compound & space group & system & functional & remark & result & lab value \\
\hline
WZrN$_{2}$ & R$\bar{3}$m, rhombohedral & - & PBEsol & - & D(E) averaged from about 0.2 eV below to about 0.2 eV above E$_{F}$ 0.454 states/eV per atom; Fermi-surface average of v$_{F}$ 6.336 10⁵ m/s & - \\
TiZrBa$_{2}$O$_{6}$ & P4/mmm, tetragonal & +2% uniaxial strain along [001], other dimensions held & r2SCAN & - & mean NN distance 2.200 Å; distance from barium to the closest atom in its first coordination shell 2.892 Å; longest Ba–X distance (X = first-shell neighbor) 2.935 Å & - \\
Cd$_{2}$SeTe & P3m1, trigonal & -1.6% biaxial strain in the (0001) plane & PET-OMat-S (machine-learned potential) & without LO-TO splitting & highest phonon wavenumber at q = 0 (without LO–TO splitting) 165 cm^-1 & - \\
Ni2SiO4 & Fd-3m & +2.4% biaxial strain in the (111) plane, other dimensions held & MACE-MPA-0 (machine-learned potential) & - & strain energy per atom 17.65 meV/atom; mean in-plane stress σ$_{∥}$ (positive = tensile) 11.34 GPa & - \\
Ge$_{3}$As$_{4}$ & Fd$\bar{3}$m, cubic & - & PBEsol & - & E$_{f}$ 0.23 eV/atom & - \\
Sb$_{8}$Se$_{3}$S & P3m1, trigonal & - & PBE+D3(BJ) & - & D$_{calc}$ 6.400 g/cc; mean NN distance 2.872 Å; a-axis length 4.094 Å; cell length c 22.22 Å; avg. 1NN shell distance (Sb site) 2.964 Å & - \\
wurtzite CdSe & P6$_{3}$mc, hexagonal & - & PBE+D3(BJ) & - & calculated electronic band gap 0.63 eV & band gap = 1.74 eV (hexagonal) \\
Fe$_{2}$LaSrO$_{6}$ & P4/mmm, tetragonal & +1% uniaxial strain along [001] & PBEsol & - & net spin moment 0.63 μB per atom & - \\
Pt$_{2}$ThGe$_{2}$ & P4/nmm, tetragonal & - & r²SCAN+D3(BJ) & - & average volume per atom 18.8 Å³ per atom & - \\
MoReS4 & P-3m1 & at 0.5 GPa & PBE+D3(BJ) & - & change in cell volume -0.928 % & - \\
Au$_{2}$Th & P6/mmm, hexagonal & - & r2SCAN & - & E$_{f}$ -0.79 eV/atom & - \\
NiPtCoFe & P4mm, tetragonal & - & PBEsol & - & D(E) averaged from about 0.2 eV below to about 0.2 eV above E$_{F}$ 0.924 states/eV per atom; Fermi-surface average of v$_{F}$ 2.626 10⁵ m/s; spin polarization ratio near the Fermi energy -63.61 %; maximum local spin moment 2.825 Bohr magnetons & - \\
In4GaAl2P7 & R3m & +1.5% uniaxial strain along [11-20] & PBE & - & electron effective mass m* 0.10 m0 & - \\
CuPt-ordered In$_{2}$PAs & - & -1.5% biaxial strain in the (10-10) plane & r2SCAN & - & strain energy per atom 4.658 meV/atom; mean in-plane stress σ$_{∥}$ (positive = tensile) -1.854 GPa & - \\
GeSi5N8 & Pm & -3% biaxial strain in the (010) plane, other dimensions held & PBEsol & - & hole conductivity effective mass (directional harmonic mean) 1.002 m0; strain energy per atom 36.71 meV/atom; mean in-plane stress σ$_{∥}$ (positive = tensile) -18.85 GPa & - \\
Mg$_{2}$Cl$_{3}$Br & P3m1, trigonal & - & LDA & - & elastic stiffness coefficient c$_{13}$ 12.58 GPa; elastic stiffness coefficient c$_{33}$ 33.98 GPa; elastic stiffness coefficient c$_{44}$ 8.82 GPa & - \\
C40 CrSi2 & P6222 & - & LDA & without LO-TO splitting & highest phonon wavenumber at q = 0 (without LO–TO splitting) 488 cm^-1 & highest zone-centre phonon = 456 cm⁻¹ (single crystal, 295 K, circularly polarised Raman) \\
CuFeP & P-62m & at 6 GPa & vdW-DF & - & D(E) averaged from about 0.2 eV below to about 0.2 eV above E$_{F}$ 0.509 states/eV per atom; spin polarization ratio near the Fermi energy 9.11 %; maximum local spin moment 1.856 Bohr magnetons & - \\
2H-WSe2 & P63/mmc & - & r²SCAN+rVV10 & - & average volume per atom 20.8 Å³ per atom & volume = 20.15 Å³/atom (diffraction) \\
AlBN$_{2}$ & P$\bar{4}$m2, tetragonal & -1.2% biaxial strain in the (001) plane & HSE06@PBE & - & calculated lowest direct bandgap 4.576 eV & - \\
In2AsSb & P3m1 & - & PET-OMat-S (machine-learned potential) & - & bulk modulus 42 GPa & - \\
ZrSeTe & P3m1, trigonal & at 2 GPa & r2SCAN & - & DOS at E$_{F}$ 0.221 states/eV per atom; Fermi-surface average of v$_{F}$ 4.349 10⁵ m/s & - \\
RhLi & P$\bar{6}$m2, hexagonal & -2% biaxial strain in the (0001) plane & LDA & - & wavenumber of the lowest-lying optical phonon at the Brillouin zone centre (negative if imaginary) 211.1 cm^-1 & - \\
zinc-blende MoN & - & - & r2SCAN & - & D(E) averaged from about 0.2 eV below to about 0.2 eV above E$_{F}$ 1.008 states/eV per atom; Fermi-surface average of v$_{F}$ 3.971 10⁵ m/s & - \\